Computed values

[PET-MAD-S 1.6 (machine-learned potential)] AgSe2Y (C2/m), +3% (100) biaxial strain: average volume per atom = 27.3 Å^3/atom
[PBEsol] LaNi2O4 (I41/a): average volume per atom = 11.4 Å^3/atom
[r²SCAN] In6N2P3Sb (Pm), -0.5% (010) biaxial strain: average volume per atom = 23.0 Å^3/atom
[MS1] InAl5P2As4 (P3m1), at 2 GPa: average volume per atom = 22.6 Å^3/atom
[vdW-DF2] HInO (P-1): average volume per atom = 17.0 Å^3/atom
[PBEsol] CaCu4MgSb4Sr2 (C2/m), +0.5% (001) biaxial strain: average volume per atom = 23.0 Å^3/atom
[HSE06] ClF2NaSn (P21/m): average volume per atom = 19.7 Å^3/atom
[BEEF-vdW] AsB2Sb (R3m): average volume per atom = 16.3 Å^3/atom
[PET-OMAD-S (machine-learned potential)] NbO2 (Pbca): average volume per atom = 11.6 Å^3/atom [measured: NbO2 (I41/a): volume 11.72 Å³/atom (diffraction)]
[MACE-MPA-0 (machine-learned potential)] GeMg2 (P-62m): average volume per atom = 20.0 Å^3/atom
[MACE-MPA-0 (machine-learned potential)] AsCr3 (Pm-3n): average volume per atom = 11.7 Å^3/atom
[PBEsol] MnPrSi (P4/nmm): average volume per atom = 18.0 Å^3/atom